{"formula": "As₃Se₂SCl₃", "sg": "R3", "xc": "rVV10", "energy of formation [eV per atom]": -0.49}
{"formula": "V₃Fe₂ (110)", "sg": "P4/mmm", "case": "8.1 Å thick layer", "xc": "r²SCAN+rVV10", "remark": "doubtful", "calculated band gap [eV]": 0.00}
{"formula": "Zr₃CN", "sg": "Imm2", "xc": "AM05", "remark": "doubtful: it includes the strain energy of another functional's geometry", "energy of mixing from Zr3N2 and Zr3C2 in the Immm structure [meV/atom]": -22.05}
{"formula": "FePt₂", "case": "(10-10) slab, approximately 15 Å thick, with Mn on the outermost Fe sites", "xc": "PBEsol", "mean distance to the nearest neighbour [Å]": 2.521, "height between the outermost atoms [Å]": 13.71, "distance from a replaced site to the nearest atom of the rest of the film [Å]": 2.509}
{"formula": "MgLaSi₂ (110)", "sg": "I4₁/amd", "case": "6.0 Å thick layer", "xc": "vdW-DF", "remark": "doubtful: it includes the strain energy of another functional's geometry", "surface energy [J/m²]": 1.01}
{"formula": "ordered Hf₀.₅Zr₀.₅N", "sg": "P-6m2", "case": "Ta replacing Zr (Ta_Zr), 1 out of 9", "xc": "r2SCAN", "lattice constant a [Å]": 3.152, "lattice constant c [Å]": 5.458, "mean distance from the doped site to its 6 nearest neighbours [Å]": 2.231, "change in volume per atom [%]": -0.794}
{"formula": "Pt₇Cu", "sg": "Fm-3m", "case": "Mg replacing Pt (Mg_Pt) (next to 2 Cu and 10 Pt), 1 out of 28", "xc": "HISS", "density of states within about 0.4 eV of the Fermi level [states/eV per atom]": 0.679}
{"formula": "Zr₃GeN₂", "sg": "P6₃/mmc", "case": "Mo replacing Zr (Mo_Zr) (3-fold site), 1 out of 18", "xc": "r²SCAN+SOC", "density of states within about 0.4 eV of the Fermi level [states/eV per atom]": 0.344}
{"formula": "Ti₂NbZn₃ (110)", "sg": "P4/mmm", "case": "4.0 Å thick layer", "xc": "PBEsol", "surface energy [J/m²]": 1.95}
{"formula": "La2Fe3", "sg": "P-3m1", "case": "(10-10) surface, 10.5 Å film", "xc": "PBEsol", "surface energy [J/m²]": 1.50}
{"formula": "ordered Cd₀.₈Hg₀.₂O", "sg": "C2/m", "case": "Cl replacing O (Cl_O) (next to 6 Cd), 1 out of 15", "xc": "r2SCAN", "substitution energy [eV]": 1.10}
{"formula": "BaTiO₃ (barium titanate)", "sg": "C2/c", "xc": "HSE06", "volume [Å³ per atom]": 17.9, "expt.": "BaTiO3 (R3m): volume = 12.84 Å³/atom (diffraction)"}
{"formula": "Cd₅ZnTe₆ (10-10)", "sg": "P31m", "case": "6.8 Å thick layer", "xc": "r2SCAN", "surface energy [J/m²]": 0.26}
{"formula": "TaS₂ (tantalum disulfide)", "case": "As replacing S (As_S) in a sheet, 1 out of 24", "xc": "HSE06", "remark": "doubtful: the cells may differ in a second way, such as a distortion that only some of them made, so their differences needn't come from the stated change", "work function [eV]": 5.49}
{"formula": "Co₂PdPtNi₅", "sg": "Cm", "xc": "r2SCAN", "mean distance from Pt to its 12 nearest neighbours [Å]": 2.576, "mean distance from Pd to its 12 nearest neighbours [Å]": 2.578}
{"formula": "HfZr₃Co₄Ni₄Zn₄", "sg": "P-43m", "xc": "r²SCAN+rVV10", "energy of formation [eV per atom]": -0.27}